When B2NP (P-4m2) is calculated with MACE-MPA-0 (machine-learned potential) (remark: doubtful: it relaxed to a cell whose proportions differ from the given one's by over 8%), the compression modulus is 168 GPa.

Experimentally, NbAs (I41md) has a bulk modulus of 180 GPa (tetragonal, high-pressure XRD). When NbAs (I41md) is calculated with PBEsol, the compression modulus is 178 GPa.